Computed values

MgPd2Ga [Fm-3m]; PET-OMAD-S (machine-learned potential); bulk modulus B: 127 GPa
rock-salt SnSb [Fm-3m]; DFT (r2SCAN); atomic volume: 29 Å3/atom; vs lab value: volume 28.79 Å³/atom (diffraction)
YCd₂PO₆ [R-3, no. 148]; DFT (PBEsol) (remark: without LO-TO splitting); maximum zone-center phonon frequency (no LO-TO splitting): 785 1/cm
BaY2O4 [Fd-3m]; r²SCAN+D3(BJ)-ATM; ε(0): 15